Simulation summary

At the DFT (PBEsol) level, cubic Sr6ZrO8 (Fm-3m, no. 225) shows a volume of 17 Å³ per atom.

According to r2SCAN meta-GGA, orthorhombic Ga3AlAs2N2 (Cmm2, no. 35) has a volume of 16 Å³ per atom.

Measurements on unstrained GaN (P63mc) find a volume of 11.52 Å³/atom (diffraction). At the DFT-LDA level, rock-salt gallium nitride (-1% uniaxial strain along [001]) shows a volume of 9 Å³ per atom.

At the r2SCAN+D3(BJ)-ATM+SOC level, rhombohedral In3Al2P2As3 (R3m, no. 160) shows a volume of 25 Å³ per atom.

According to r2SCAN-L, TiAg2In (Fm-3m) has a volume of 18 Å³ per atom.

At the r2SCAN meta-GGA level, orthorhombic LuZr3 (Pmm2, no. 25) shows a volume of 25 Å³ per atom.

Experimentally, CrSi2 (P6222) has a volume of 12.02 Å³/atom (diffraction). According to DFT-LDA, C40 chromium disilicide (P6222, no. 180) has a volume of 11 Å³ per atom.

According to HISS, tetragonal BaMgAl3 (I-4m2, no. 119) has a volume of 25 Å³ per atom.

At the MACE-MPA-0 (machine-learned potential) level, rhombohedral Nb2B (R3m, no. 160) shows a volume of 15 Å³ per atom.

At the DFT (PBEsol) level, Ba2Cd2Au4LiZn (C222) shows a volume of 24 Å³ per atom.

As measured, unstrained BaNiO3 (P63/mmc) has a volume of 13.20 Å³/atom (diffraction). According to PET-OMAD-S (machine-learned potential), hexagonal perovskite barium nickelate (+2% biaxial strain in the (0001) plane) has a volume of 13 Å³ per atom.

According to DFT-LDA, CsCl-type cesium bromide has a volume of 35 Å³ per atom.

At the DFT (PBEsol) level, monoclinic gallium tantalate (GaTaO4) (C2/m, no. 12) shows a volume of 12 Å³ per atom.

At the DFT-LDA level, tetragonal MgZn4SSe4 (I-4m2, no. 119) (+2% uniaxial strain along [001]) shows a volume of 22 Å³ per atom.

At the PET-OMat-S (machine-learned potential) level, hexagonal Nb4N2SnS (P-6m2, no. 187) shows a volume of 15 Å³ per atom.

Measurements on LiNbO2 (P63/mmc) find a volume of 9.66 Å³/atom (diffraction). According to HISS, hexagonal lithium niobite (LiNbO2) (P63/mmc, no. 194) has a volume of 9 Å³ per atom.